DFT results

| crystal | symmetry | system | functional | remark | result | lab value |
|---|---|---|---|---|---|---|
| TaTe₂H | R3m | V_{H}⁰ center, 28 atoms/cell | r²SCAN+D3(BJ) | - | computed largest gap near E_F 0.475 eV; computed electronic gap between occupied and empty levels 0.051 eV | - |
| ZrSiO₄ | I4₁/amd | - | HSE06 | - | computed largest gap near E_F 6.493 eV; computed electronic gap between occupied and empty levels 6.493 eV | band gap 6.5 eV (body-centred tetragonal, approximate) |
| orthorhombic CuGeO₃ | - | - | r²SCAN50 | not the ground state | computed largest gap near E_F 7.145 eV; computed electronic gap between occupied and empty levels 7.145 eV; largest on-site spin moment 0.869 μB | optical gap 3.5 eV (roughly, at an unstated temperature, from the absorption edge) |
| orthorhombic perovskite YInO₃ | - | Ga_{In} center, 1 of 8 replaced | HSE06 | - | computed largest gap near E_F 4.383 eV; computed electronic gap between occupied and empty levels 4.383 eV | undoped YInO3 (P63cm): band gap 3.8 eV (powder, diffuse reflectance edge) |
| Ga₃AlSb₄ | Pm | - | evGW@r²SCAN | - | computed largest gap near E_F 0.816 eV; computed electronic gap between occupied and empty levels 0.816 eV | - |
| CuIrGeS₄ | Imma | Al_{Ge} center, 1 of 4 replaced | LDA | - | computed largest gap near E_F 0.590 eV; computed electronic gap between occupied and empty levels 0.000 eV | - |
| KNa₂PO₃S | Cm | V_{O}⁰ center (site 2 of 2), 32 atoms/cell | HSE06 | - | computed largest gap near E_F 4.173 eV; computed electronic gap between occupied and empty levels 4.173 eV | - |
| Al₂WO₆ | P4₂/mnm | vanadium-for-tungsten substitution, 1 of 4 replaced | r²SCAN | - | computed largest gap near E_F 1.448 eV; computed electronic gap between occupied and empty levels 0.000 eV | - |
| Zn₄SSe₃ | Cm | V_{Se}⁰ center (site 2 of 3), 32 atoms/cell | r²SCAN+rVV10 | - | computed largest gap near E_F 2.253 eV; computed electronic gap between occupied and empty levels 2.253 eV | - |
| 2H-SnS₂ | P-3m1 | Cr_{Sn} center, 1 of 9 replaced | HISS | - | computed largest gap near E_F 1.725 eV; computed electronic gap between occupied and empty levels 0.199 eV; largest on-site spin moment 3.071 μB | undoped SnS2 (P-3m1): band gap 2.28 eV (single crystal, XPS and inverse photoemission) |
| stannite Cu₂ZnSiTe₄ | - | Se_{Si} center, 1 of 4 replaced | HSE06 | - | computed largest gap near E_F 0.586 eV; computed electronic gap between occupied and empty levels 0.586 eV | undoped Cu2ZnSiTe4 (tetragonal, I-42m): band gap 1.47 eV |
| Al₅PAsSb₃ | R3m | V_{Al}⁰ center (next to 4 Sb), 40 atoms/cell | HSE06 | - | computed largest gap near E_F 0.506 eV; computed electronic gap between occupied and empty levels 0.000 eV | - |
| BaCa₂MgSe₄ | Cmcm | Br_{Se} center (next to 4 Ca), 1 of 16 replaced | HSE06 | - | computed largest gap near E_F 2.805 eV; computed electronic gap between occupied and empty levels 0.000 eV | - |
| MoTlOCl₄ | - | N_{O} center in a sheet, 1 of 4 replaced | HSE03 | - | computed largest gap near E_F 1.335 eV; computed electronic gap between occupied and empty levels 1.335 eV; net spin magnetic moment per cell 3 μB; largest on-site spin moment 0.476 μB | - |
| Rb₂SnSb₂ | C2/c | - | HSE06 | - | computed largest gap near E_F 1.226 eV; computed electronic gap between occupied and empty levels 1.226 eV | - |
| kesterite-type Cu₂ZnSnS₄ | - | - | PBEsol | doubtful: the result may have an error that comes from the set-up or the analysis | computed largest gap near E_F 0.218 eV | - |